Computed values

PBE predicts that W in Im-3m has an electronic density of states near the Fermi level (within about 0.2 eV) of 0.451 states/eV per atom, an average electron speed at the Fermi level of 8.196 10⁵ m/s, an unscreened plasma energy averaged over polarisation directions of 7.732 eV and a mean ρ_0 × λ over crystal directions of 8.047 10⁻¹⁶ Ω m². In experiments on it, the plasma energy is 6.2 eV (295 K, Drude fit). In experiments on W (Im-3m), the product of resistivity and mean free path is 10.1 10⁻¹⁶ Ω m² (film, by Fuchs' model, Fuchs-Sondheimer fit of resistivity against thickness).
PBE predicts that orthorhombic ordered Ga0.5Al0.5N in Pmc21, No. 26 has a calculated smallest direct gap of 3.144 eV.